Q: What does HSE06 hybrid DFT give for MoPt2-type WPt₂ (+2% biaxial strain in the (001) plane)?
A: The mean atomic volume is 15 A^3/atom.

Q: What does vdW-DF-C09 give for Ag₂CdGeSeTe₃ in No. 8 (+1% uniaxial strain along [100])?
A: The mean atomic volume is 31 A^3/atom.

Q: What does DFT (PBEsol) give for Li2CuSb in F-43m?
A: The mean atomic volume is 15 A^3/atom.

Task: estimate the HSE06 hybrid DFT result for Sn₂Sb₂Te₂Se₃ in No. 8.
Answer: mean atomic volume 30 A^3/atom

Task: estimate the DFT (PBEsol) result for KNa2Sb in Fm-3m.
Answer: mean atomic volume 28 A^3/atom

Q: What does r2SCAN meta-GGA give for MgAl8 in I4/mmm?
A: The mean atomic volume is 17 A^3/atom.

Task: estimate the PBEsol+D3(BJ) result for ordered Cd₀.₂₅Hg₀.₂₅Zn₀.₅Te in No. 111.
Answer: mean atomic volume 30 A^3/atom

Task: estimate the DFT (PBEsol) result for wurtzite ZnS in P63mc.
Answer: mean atomic volume 19 A^3/atom
In the lab, it shows a volume of 19.81 Å³/atom (diffraction).

Q: What does PET-OMat-S (machine-learned potential) give for Al3BP3As in Pmm2?
A: The mean atomic volume is 19 A^3/atom.

Q: What does HSE06 hybrid DFT give for MgZr₃O in No. 221?
A: The mean atomic volume is 18 A^3/atom.

Task: estimate the r2SCAN meta-GGA result for Ba₂Mg₂Al in No. 12.
Answer: mean atomic volume 36 A^3/atom

Q: What does HSE06 hybrid DFT give for B20 NiSi in P213 (-2% biaxial strain in the (001) plane)?
A: The mean atomic volume is 11 A^3/atom.
In the lab, unstrained NiSi (Pnma) shows a volume of 12.15 Å³/atom (diffraction).

Task: estimate the r2SCAN+rVV10 result for ordered Hf₀.₇₅Ti₀.₂₅P in No. 156.
Answer: mean atomic volume 17 A^3/atom

Task: estimate the vdW-DF3-opt2 result for ordered Cs₀.₅Rb₀.₅HI₂ in No. 97.
Answer: mean atomic volume 38 A^3/atom

Q: What does DFT (PBEsol) give for CuSbTe in No. 15 (remark: doubtful: two programs disagree under PBEsol)?
A: The mean atomic volume is 23 A^3/atom.

Task: estimate the DFT-LDA result for ZnSnBi₂ in No. 160.
Answer: mean atomic volume 33 A^3/atom